Crystal	Symmetry	Case	Theory	Remark	Result	measured
double perovskite Ba2ScNbO6	-	potassium substitutional on barium, substitution level 1/6	WC	doubtful: it includes the strain energy of another functional's geometry	substitution energy E_sub 4.52 eV	-
SrZn3Cu2	P6/mmm	-	PW91	-	theoretical band gap Eg 0.00 eV	-
ScZrRu3Ni3	P-4m2	-	DFT (PBEsol)	-	lattice constant a 3.842 Å; lattice constant c 7.403 Å	-
RuPd2NiGe2 (1 0 0)	P4/nmm	7.3 Å thick film	DFT-LDA	-	work function Φ 4.96 eV	-
hafnium(IV) selenide (HfSe2)	-	2D slab	DFT (PBE)	-	ionization potential (IP) 5.72 eV	-
rock-salt sodium fluoride (0 0 1)	Fm-3m	11.3 Å thick film	r2SCAN+D3(BJ)	-	theoretical minimum direct band gap 6.726 eV	bulk NaF (Fm-3m): band gap 11.5 eV
germanium(IV) selenide (GeSe2)	-	neutral selenium-on-germanium antisite defect in a sheet, supercell size: 36 atoms, chemical potential limit: Se-rich	PBE+D3(BJ)	doubtful: it includes the strain energy of another functional's geometry	defect formation energy 1.79 eV	-
rock-salt HfN	Fm-3m	neutral N interstitial, 32-atom cell, Hf-rich	DFT (PBE)	doubtful: it includes the strain energy of another functional's geometry	defect formation energy 6.88 eV	-
BiSb3S6	Cm	-	GLLB-SC	doubtful	directionally averaged hole effective mass (harmonic mean) 0.816 m₀	-
columbium (Nb)	-	(0 0 1) slab, 8.2 Å thick film	DFT (PBE)	-	work function Φ 3.61 eV	work function 4.02 eV (bcc, single crystal, (001) face)
BaCa2Sb2 (11-20)	P-3m1	5.1 Å thick film	DFT (PBEsol)	-	CBM depth below vacuum 1.56 eV	-
HfTa (11-20)	R-3m	9.1 Å thick film	DFT (PBEsol)	-	work function Φ 3.44 eV	-
lacunar spinel V4GaS8 (0 0 1)	F-43m	9.6 Å thick film	DFT (PBEsol)	-	magnetization M 0.23 μB per atom	-
ordered Ta0.5Nb0.5C	R-3m	scandium substitutional on tantalum, substitution level 1/8	DFT (PBEsol)	-	substitution energy E_sub -0.82 eV	-
ordered Sn0.2Si0.3Ge0.5	R3m	carbon substitutional on germanium (site 4 of 5), 5% C doping	DFT (PBE)	-	lattice constant a 4.090 Å; lattice constant c 50.30 Å; average distance from the dopant site to its 4 nearest neighbors 2.158 Å; relative change in volume per atom -3.101 %	-
2H-TaS2	P63/mmc	-	PBE+D3(BJ)	-	average volume per atom 18.4 A^3/atom	volume 19.18 Å³/atom (diffraction)
ordered LiCl0.75Br0.25	R-3m	neutral chlorine-on-bromine antisite defect, 32-site supercell, all Δμ = 0 relative to the elemental phases	SevenNet-l3i5 (machine-learned potential)	-	defect formation energy -0.47 eV	-
Mg2Sn2As3	R3m	(11-20) surface, 4.0 Å film	DFT (PBE)	doubtful	average DOS within approximately ±0.2 eV of the Fermi level 0.189 states/eV per atom	-
NiAs-type nickel monotelluride (10-10)	-	10.3 Å thick film	WC	-	average DOS within approximately ±0.2 eV of the Fermi level 0.647 states/eV per atom	-
bcc Fe	Im-3m	(001) surface, 8.5 Å film	DFT (PBE)	-	average distance from each atom to its closest neighbor 2.466 Å; separation of the film's two opposite outermost atomic planes 7.224 Å; shortest interatomic distance 2.456 Å	-
ScAlO3	R3c	(11-20) surface, 10.1 Å film	DFT (PBEsol)	-	average distance from each atom to its closest neighbor 1.898 Å; separation of the film's two opposite outermost atomic planes 9.207 Å; shortest interatomic distance 1.809 Å	-
yttrium(III) oxide (Y2O3)	P-421c	(0 0 1) slab, 5.9 Å thick film	optB88-vdW	doubtful: it includes the strain energy of another functional's geometry	surface energy σ 1.44 J m-2	Y2O3 (cubic, Ia-3): mean surface energy 1.66 J/m² (surface enthalpy)
ordered Ga0.8Al0.2P	R3m	-	DFT-LDA	-	lattice constant a 3.822 Å; lattice constant c 46.81 Å; ρ 3.876 g/cm^3; average distance from each atom to its closest neighbor 2.338 Å; shortest interatomic distance 2.335 Å	-
cubic antiperovskite rubidium auride oxide	-	-	PW91	-	average volume per atom 35.1 A^3/atom	volume 33.29 Å³/atom (diffraction)
Fe2CoPd (1 1 0)	P4/mmm	3.9 Å thick film	DFT (PBE)	doubtful	DOS spin polarization near EF -61.94 %	-
GeHfSn2Si2N8	Pm	-	PET-OMat-S (machine-learned potential)	-	formation enthalpy -0.49 eV atom⁻¹	-
ordered PtGe0.5Si0.5 (1 0 0)	Pmn21	7.3 Å thick film	DFT (PBEsol)	-	surface energy σ 1.54 J m-2	-
NiSi	Pmmn	(110) surface, 4.4 Å film	MACE-MPA-0 (machine-learned potential)	doubtful	surface energy σ 1.08 J m-2	-
GaAlNP	Pmm2	Zn substituting for Ga, 1 in 8	DFT (PBEsol)	doubtful: it includes the strain energy of another functional's geometry	substitution energy E_sub 0.56 eV	-
ordered Sc0.5Al0.5N (10-10)	R-3m	5.3 Å thick film	PET-MAD-S 1.6 (machine-learned potential)	-	surface energy σ 3.29 J m-2	-
ordered MoS1.25Se0.75	P3m1	neutral molybdenum-on-selenium antisite defect (site 3 of 3), simulation box of 36 atoms	rev-vdW-DF2	-	mean outward relaxation of the nearest neighbours around the defect -0.104 Å; largest atomic shift in the host crystal 0.111 Å	-
InGaS3 (10-10)	R32	3.7 Å thick film	PBE+D4	doubtful: it includes the strain energy of another functional's geometry	surface energy σ 0.29 J m-2	-